crystal, symmetry, measured, functional, result
ordered WGe0.5Si1.5, #6, -, SevenNet-l3i5 (machine-learned potential), Voigt–Reuss–Hill shear modulus 95.97 GPa; VRH Young's modulus 251.3 GPa; Voigt-Reuss-Hill Poisson ratio ν_VRH 0.309; longitudinal sound velocity vl (polycrystalline) 5.817 km/s; polycrystalline transverse sound velocity 3.057 km/s; Debye temperature derived from elastic moduli 420.9 K
PdZnP4, #7, -, PET-MAD-S 1.6 (machine-learned potential), Voigt–Reuss–Hill shear modulus 52.54 GPa; VRH Young's modulus 133.4 GPa; Voigt-Reuss-Hill Poisson ratio ν_VRH 0.270; longitudinal sound velocity vl (polycrystalline) 5.887 km/s; polycrystalline transverse sound velocity 3.306 km/s; Debye temperature derived from elastic moduli 425.8 K
K2AgAlCl6, #225, -, GGA-PBE, Voigt–Reuss–Hill shear modulus 9.18 GPa; VRH Young's modulus 24.88 GPa; elastic stiffness c11 43.40 GPa; elastic stiffness c12 21.06 GPa; elastic stiffness c44 8.05 GPa
KBiSn2O6, #38, -, SevenNet-l3i5 (machine-learned potential), Voigt–Reuss–Hill shear modulus 66.82 GPa; VRH Young's modulus 167.8 GPa
wurtzite AlSb, P63mc, "AlSb (F-43m): shear modulus = 31.9 GPa; AlSb (zincblende, F-43m): Young's modulus = 79.4 GPa (isotropic polycrystal average)", GGA-PBEsol, Voigt–Reuss–Hill shear modulus 28.55 GPa; VRH Young's modulus 72.83 GPa; elastic stiffness c11 96.15 GPa; elastic stiffness c12 37.26 GPa; elastic stiffness c13 27.30 GPa
ScCu6Al6, #71, -, PET-OMAD-S (machine-learned potential), Voigt–Reuss–Hill shear modulus 64.87 GPa; VRH Young's modulus 163.1 GPa; Voigt-Reuss-Hill Poisson ratio ν_VRH 0.257; longitudinal sound velocity vl (polycrystalline) 6.024 km/s; polycrystalline transverse sound velocity 3.444 km/s; Debye temperature derived from elastic moduli 475.7 K
ordered Mg1.5Zn0.5SiO4, #166, -, SevenNet-0 (machine-learned potential), Voigt–Reuss–Hill shear modulus 99.34 GPa; VRH Young's modulus 250.2 GPa; elastic stiffness c11 310.1 GPa; elastic stiffness c12 113.2 GPa; elastic stiffness c13 97.19 GPa; elastic stiffness c33 323.7 GPa
Nb2CrCo3, P63/mmc, -, PET-OMat-S (machine-learned potential), Voigt–Reuss–Hill shear modulus 96.77 GPa; VRH Young's modulus 250.1 GPa; elastic stiffness c11 344.8 GPa; elastic stiffness c12 133.1 GPa; elastic stiffness c13 123.8 GPa; elastic stiffness c33 357.2 GPa